First-principles data

DFT-PBEsol run on Ge3SnSe2Te2 [P4mm], -1.6% uniaxial strain along [110] finished: strain energy per atom = 3.540 meV/atom, tension-positive uniaxial stress = -2.802 GPa
hybrid DFT (HSE06) run on CrHf2N4Ti [No. 25], -0.8% biaxial strain in the (100) plane finished: net magnetic moment μ = 0.36 Bohr magnetons per atom
TM run on S2Se4SnTa2 [No. 156] (remark: doubtful: it includes the strain energy of another functional's geometry) finished: ΔEf = -0.66 eV atom⁻¹
DFT-PBEsol run on Al2LaO6Y [No. 44], +0.8% uniaxial strain along [100] finished: strain energy per atom = 0.614 meV/atom, tension-positive uniaxial stress = 2.595 GPa
PET-OMat-S (machine-learned potential) run on ReS8TiV2 [No. 38] (remark: doubtful: it includes the strain energy of another functional's geometry) finished: energy relative to the Pmm2 ordering with 57% unlike pairs = -11.84 meV/atom
DFT-PBEsol run on Sc3Tl [No. 221] finished: ΔEf = -0.24 eV atom⁻¹
DFT (r2SCAN) run on AsInS2 [No. 166] finished: ΔEf = -0.22 eV atom⁻¹
PET-OMAD-S (machine-learned potential) run on In4AlPSb4 [Imm2] finished: lowest zone-centre optic mode frequency (negative when imaginary) = 30.33 cm^-1
rVV10 run on palladium diselenide [No. 14], -1% biaxial strain in the (010) plane finished: strain energy per atom = 1.511 meV/atom, mean biaxial stress (tension positive) = -1.059 GPa
DFT (r2SCAN) run on La3CuSnSe7 [P63], -1% biaxial strain in the (0001) plane finished: perpendicular strain ε⊥ along the (0001) normal = 1.824 %
hybrid DFT (HSE06) run on AlAs3Ni12 [No. 123] finished: ΔEf = -0.21 eV atom⁻¹
DFT-PBEsol run on MgS7Zn6 [No. 160] finished: volume per atom = 19.7 A^3/atom
hybrid DFT (HSE06) run on Pb3S4SrTe4Zr2 [No. 38] finished: calculated E_gap = 0.80 eV
DFT (r2SCAN) run on C2H18CdN2O12S2 [No. 2] finished: calculated E_gap = 5.47 eV
PET-OMat-S (machine-learned potential) run on Co2FeHf3 [No. 123] finished: lowest zone-centre optic mode frequency (negative when imaginary) = 63.77 cm^-1
DFT-PBEsol run on AgCl6RbSi [No. 149], at 4 GPa finished: median ħω of optical transitions = 9.210 eV
LDA+U run on CdCo3O4 [No. 166] finished: highest spin moment of any atom = 2.265 μB
DFT (r2SCAN) run on Mo2O3 [R-3c] finished: unit-cell parameter a = 4.651 Å, lattice parameter c = 16.82 Å, theoretical density = 7.584 g/cm³, avg. NN distance rNN = 2.051 Å, min. O–1NN distance = 2.051 Å, largest O–ligand distance in the first coordination shell = 2.130 Å
optB88-vdW run on CGeO4 [No. 82] (remark: doubtful) finished: mh* (harmonic average over directions) = 3.026 m_0
WC run on NiAs-type PtSb [P63/mmc] finished: electronic density of states near the Fermi level (within about 0.2 eV) = 0.476 states/eV per atom, ⟨vF⟩ = 7.425 10⁵ m/s
DFT (r2SCAN) run on CdHg3Se3Te [No. 38] finished: volume per atom = 30.9 A^3/atom
rev-vdW-DF2 run on S2Sn3Te4 [No. 156], +3% uniaxial strain along [11-20] finished: strain averaged over the two transverse directions = -1.816 %
DFT (r2SCAN) run on trichromium silicide [No. 223], +1% biaxial strain in the (001) plane finished: volume per atom = 11.3 A^3/atom; vs experiment: unstrained Cr3Si (Pm-3n): volume 11.81 Å³/atom (diffraction)
revM06 run on Bi2C4Na6O16S [No. 203] finished: calculated E_gap = 0.74 eV
HSE06+D3 run on Freon 13 [No. 36], at 1.5 GPa finished: lattice parameter c = 4.566 Å, theoretical density = 2.374 g/cm³, avg. NN distance rNN = 1.412 Å
DFT (r2SCAN) run on Ga3InP2Sb2 [No. 35], +3% uniaxial strain along [100] finished: unit-cell parameter a = 8.558 Å, unit cell dimension b = 8.355 Å, lattice parameter c = 5.843 Å, theoretical density = 5.004 g/cm³, avg. NN distance rNN = 2.505 Å, min. Sb–1NN distance = 2.615 Å
DFT (r2SCAN) run on AgCdSr2 [No. 11] finished: average distance from the Cd site to its 2 nearest neighbors = 2.900 Å
vdW-DF-C09 run on calcium metatantalate [No. 12] finished: CBM effective mass = 1.16 m_0
PBEsol+DMFT run on CsOS2V2 [No. 123] finished: maximum PM-phase persistent d-shell moment = 2.143 μB, instantaneous d-shell moment (maximum over sites) = 2.494 μB
DFT (r2SCAN) run on Pd2PtYb [No. 123], +1.6% biaxial strain in the (001) plane, other dimensions held finished: largest Yb–ligand distance in the first coordination shell = 2.948 Å
MS0 run on SSe3Sn4 [No. 12], -2.4% uniaxial strain along [001], other dimensions held finished: strain energy per atom = 5.120 meV/atom, tension-positive uniaxial stress = -2.608 GPa
hybrid DFT (HSE06) run on In2Sc3GaN6 [Pm] (remark: doubtful: it includes the strain energy of another functional's geometry) finished: ΔEf = -0.96 eV atom⁻¹